r2SCAN gives Co2NiCu3Sn6 in R-3 a calculated energy band gap of 0.00 eV.

CAM-B3LYP gives Pb6S3Se2Te in C2/m a calculated direct band gap of 3.376 eV.

MS2 predicts that rock-salt GaTe in Fm-3m has an electronic DOS in a window of about ±0.4 eV centered on the Fermi energy of 0.354 states/eV per atom.

SOGGA predicts that RuB in P63/mmc has a mean atomic volume of 9.9 Å³ per atom.

r2SCAN gives rutile VO2 in P42/mnm (+1.5% biaxial strain in the (110) plane, other dimensions held) a mean NN distance of 1.922 Å, a smallest first-neighbour distance of oxygen of 1.917 Å and a maximum first-shell O–neighbour separation r_max of 1.974 Å.

HSE06 predicts that TaRh in P2/m has an electronic DOS in a window of about ±0.2 eV centered on the Fermi energy of 0.752 states/eV per atom.

r2SCAN predicts that Al3NP2 in P-4m2 (+1.5% uniaxial strain along [001]) (remark: without LO-TO splitting) has a highest phonon wavenumber at q = 0 (without LO–TO splitting) of 607 cm-1.

PET-OMat-S (machine-learned potential) predicts that V2TiO5 in Cmcm has a bulk modulus B_0 of 173 GPa.

HSE06+BSE gives COS in R3m (at 3 GPa) a binding energy of the first direct exciton of 2.892 eV, an optical gap (lowest bright exciton) of 4.928 eV and a refractive index at 589 nm including excitonic effects of 1.941. In experiments on COS (R3m), the refractive index is 1.574 (film, at 670 nm, 50 K, two-angle laser interferometry).

CAM-B3LYP gives LiLuC2O6 in R-3 (+2.4% strain applied along the [0001] axis) a calculated energy band gap of 9.92 eV.

HSE06 predicts that BaAg2As2 in I4/mmm has a mean atomic volume of 23.6 Å³ per atom. Experimentally, BaAg2As2 (I4/mmm) has a volume of 23.02 Å³/atom (295 K, diffraction).

PET-MAD-S 1.6+D3(BJ) (machine-learned potential) predicts that Zn2SSe in P3m1 has an average lattice thermal conductivity at 300 K of 19.32 W/m·K, a basal-plane (⊥ c) lattice thermal conductivity at T = 300 K of 20.67 W/m·K, a lattice thermal conductivity κ_L along c at 300 K of 16.61 W/m·K and an isotopically pure lattice thermal conductivity κ_pure at 300 K, averaged over x, y and z of 20.28 W/m·K.